Simulation summary

Calculations on KRbSb2S4 (C2) with r²SCAN yield an energy of formation of -0.88 eV per atom.

Calculations on Ga3N2As (P3m1) with HSE (remark: without LO-TO splitting) yield a top optical phonon of 649 cm⁻¹.

Calculations on AgLaCaTe3 (P21/m) with HISS+SOC yield a theoretical band gap of 1.28 eV.

With r²SCAN, we obtain for Ag2Ba2SeTeF2 (P4mm) ((100) in-plane biaxial strain of +3%, no out-of-plane cell relaxation) an energy relative to the unstrained cell of 14.00 meV/atom and a mean in-plane stress, positive in tension of 2.930 GPa.

Calculations on Al4GaInN3P3 (Cm) (uniaxial strain ε = +3% along [100]) with r²SCAN yield a lowest optical phonon at the zone centre (negative if imaginary) of 96.31 cm⁻¹.

Calculations on Al3InP4 (P-4m2) with GGA-PBEsol (remark: without LO-TO splitting) yield a top optical phonon of 450 cm⁻¹.

Calculations on In2AlGaP3As (Cm) (-1% biaxial strain in the (010) plane) with MACE-MPA-0+D3(BJ) (machine-learned potential) yield an energy relative to the unstrained cell of 2.218 meV/atom and a mean in-plane stress, positive in tension of -1.519 GPa.

Calculations on Cu2MgSiSeTe3 (Cm) ((001) in-plane biaxial strain of +0.75%) with HSE yield a longest distance from Se to its first shell of neighbours of 2.631 Å and a strain normal to the (001) plane of -0.937 %.

Calculations on IrPtCu2 (P4mm) with HSE yield a density of states within about 0.2 eV of the Fermi level of 0.641 states/eV per atom and a mean Fermi velocity of 4.448 10⁵ m/s.

With MACE-MPA-0 (machine-learned potential), we obtain for Hf2OSe (R3m) (remark: without LO-TO splitting) a top optical phonon of 281 cm⁻¹.

Measurements on Zn0.75Mg0.25S (alloy, P63mc) find a band gap of 3.95 eV (film, 300 K, optical transmission). With WC, we obtain for Zn3MgS4 (P-43m) (cell parameters taken from Zn3CdS4) a theoretical band gap of 2.09 eV.

Calculations on PtHf2S2Se4 (P3m1) with r2SCAN+rVV10 yield a theoretical band gap of 0.49 eV.

With vdW-DF-cx, we obtain for L12 Fe3Ga (Pm-3m) (+4.5% shear strain between [001] and [110]) a net moment of 1.71 μB per atom.

In the lab, ZnTe (P63mc) shows a band gap of 2.3 eV (nanostructure, micro-photoluminescence of single nanowires at room temperature). With HSE, we obtain for wurtzite ZnTe (P63mc) (+1.12% shear strain between [1-100] and [11-20]) a theoretical smallest direct gap of 2.164 eV, an energy relative to the unstrained cell of 0.575 meV/atom and a shear stress of 0.266 GPa.

With Stillinger-Weber (force field), we obtain for Hg2Cd5S6Se (Imm2) (uniaxial strain ε = +1% along [100]) a volume of 25.4 Å³ per atom.

Calculations on Au3AgPd6Sb2 (Cm) with LDA yield an energy of formation of -0.24 eV per atom.

With PET-MAD-S 1.6 (machine-learned potential), we obtain for Pt4MoNb (Pmmm) a lowest optical phonon at the zone centre (negative if imaginary) of 77.45 cm⁻¹.

In experiments on CuAgZnSnS4 (I-4), the band gap is 1.57 eV (film, reflectance). With M05-2X, we obtain for CuAgZnSnS4 (I-4) a theoretical smallest direct gap of 3.715 eV.

Calculations on In5AlN3P3 (P3m1) (+1.8% shear strain between [0001] and [1-100]) with r²SCAN yield a density of states within about 0.4 eV of the Fermi level of 0.053 states/eV per atom, an energy relative to the unstrained cell of 0.641 meV/atom and a shear stress of 0.587 GPa.

Calculations on rutile germanium dioxide (P42/mnm) (uniaxial strain ε = +2% along [001]) with PET-OMat-S (machine-learned potential) yield an energy relative to the unstrained cell of 4.447 meV/atom and a uniaxial stress, positive in tension of 7.154 GPa.

Calculations on cubic indium nitride with GGA-PBEsol yield a shear modulus (Hill average) of 52.69 GPa, a Young's modulus (Hill average) of 139.9 GPa, an elastic constant C11 of 172.4 GPa, an elastic constant C12 of 116.4 GPa, an elastic constant C44 of 80.32 GPa and a highest zone-centre vibration of the computed cell of 560.5 cm⁻¹.

Calculations on CoIr2Ba (R3m) with PBEsol+DMFT yield a largest lasting moment of a d shell in the paramagnet of 1.339 μB, a largest instantaneous moment of a d shell of 1.762 μB and a mass enhancement of the quasiparticles of 3.264.

With HSE, we obtain for PdMoTi (P4/nmm) a density of states within about 0.2 eV of the Fermi level of 0.461 states/eV per atom, a shear modulus (Hill average) of 81.87 GPa, a Young's modulus (Hill average) of 214.7 GPa, an elastic constant C11 of 314.7 GPa, an elastic constant C12 of 135.2 GPa and an elastic constant C13 of 145.2 GPa.

With LDA, we obtain for Ga4PBiSb2 (Pmm2) a volume of 26.2 Å³ per atom.